{"compound": "delafossite copper indium oxide", "system": "shear strain of +4.5% between the [1-100] and [11-20] directions", "method": "HLE16", "electron band mass [m0]": 0.41}
{"compound": "LiAg2TaSe4", "space_group": "I-4", "method": "SOGGA", "theoretical VBM–CBM gap [eV]": 1.02}
{"compound": "InSbSSe2", "space_group": "P3m1", "system": "uniaxially strained by +1% along [11-20]", "method": "r2SCAN+D3(BJ)", "theoretical lowest direct bandgap [eV]": 0.678}
{"compound": "Ti6MoFe", "space_group": "I4/mmm", "system": "+1.5% uniaxial strain along [001]", "method": "PET-OMat-S (machine-learned potential)", "volume [Å³/atom]": 16.0}
{"compound": "ordered Si0.5Sn0.5", "space_group": "Cm", "method": "LAK", "theoretical VBM–CBM gap [eV]": 0.00}
{"compound": "MgZnC", "space_group": "P4_222", "method": "HSE06", "mass per unit volume [g/cm³]": 4.582, "mean nearest-neighbor separation [Å]": 2.285, "cell parameter a [Å]": 5.281, "c-axis lattice parameter [Å]": 5.286}
{"compound": "Nb2MoO6", "space_group": "P3", "method": "PET-OMAD-S (machine-learned potential)", "maximum zone-centre vibrational frequency of the computational cell [cm-1]": 718.7, "E − E(P-31m order, 67% unlike pairs) [meV atom⁻¹]": -59.00}
{"compound": "calcium squarate (CaC4O4)", "space_group": "I4_1/amd", "system": "+1.6% [100] uniaxial strain, lateral dimensions fixed", "method": "LAK", "remark": "doubtful", "directionally averaged hole effective mass (harmonic mean) [m0]": 3.190}
{"compound": "Mg3Y3Au2Cu", "space_group": "P-62m", "system": "biaxial ε_∥ = -2.4%, (11-20) plane", "method": "r2SCAN", "cell parameter a [Å]": 7.501, "c-axis lattice parameter [Å]": 3.910, "mass per unit volume [g/cm³]": 6.779, "mean nearest-neighbor separation [Å]": 2.825, "smallest first-neighbour distance of copper [Å]": 2.656, "d_max from Cu to its first coordination shell [Å]": 2.697}
{"compound": "Y2Zn17", "space_group": "R-3m", "system": "biaxial ε_∥ = +2.4%, (0001) plane", "expt.": "unstrained Y2Zn17 (R-3m): volume = 16.07 Å³/atom (diffraction)", "method": "optB86b-vdW", "volume [Å³/atom]": 16.2}
{"compound": "Cs2BaIrO4", "space_group": "I-4m2", "method": "HSE06", "remark": "not the ground state", "mass per unit volume [g/cm³]": 6.557, "mean nearest-neighbor separation [Å]": 2.307, "cell parameter a [Å]": 6.699, "c-axis lattice parameter [Å]": 7.440, "mean radius of the first coordination shell around the cesium site [Å]": 2.975}
{"compound": "antiperovskite Ca3SnO", "system": "under 1 GPa pressure", "expt.": "Ca3SnO (Pm-3m) at ambient pressure: volume = 22.59 Å³/atom (diffraction)", "method": "LDA", "volume [Å³/atom]": 20.5}